Computed values

With PBE0@PBE, we obtain for GaAlN2 [R3m] a calculated bandgap of 4.67 eV.

Calculations on TaW(010) surface [Cmme, orthorhombic] (11.5 Å film) with r2SCAN+rVV10 yield a calculated bandgap of 0.00 eV.

Calculations on a (001) surface slab of silicon dioxide (SiO2) (about 9 Å thick, with S for the outermost O) with MS2 yield a calculated bandgap of 3.36 eV.

Calculations on a (10-10) film of TaMoN2 (about 8 Å thick, with As for the outermost N) with PBEsol yield a calculated bandgap of 0.00 eV.

With LDA, we obtain for zinc-blende GeSn(110) surface (8.8 Å film, hydrogen-capped) a calculated bandgap of 0.51 eV.

With PBEsol, we obtain for SiGeN2O [Cc] a calculated bandgap of 3.83 eV.

Calculations on delta-BrH4N(110) surface (14.0 Å film) with PBE+D3 yield a calculated bandgap of 4.00 eV.

Calculations on C11b niobium disilicide(001) surface (16.3 Å film) with LDA yield a calculated bandgap of 0.00 eV. Experiment gives bulk NbSi2 (P6222) a band gap of 0 eV (a metal, no gap).